double perovskite Cs2NaFeCl6 (Fm-3m, No. 225), neutral cesium interstitial, 30-atom cell by hybrid DFT (HSE06) (remark: doubtful: the run may have ended in a false, metastable or unconverged electronic or spin state) -> calculated widest band gap in the vicinity of the Fermi level 1.819 eV, calculated E_gap (HOMO-LUMO) 0.000 eV [observed: undoped Cs2NaFeCl6 (cubic ordered double perovskite, Fm-3m): band gap = 2.48 eV (single crystal, 90 K, optical absorption)]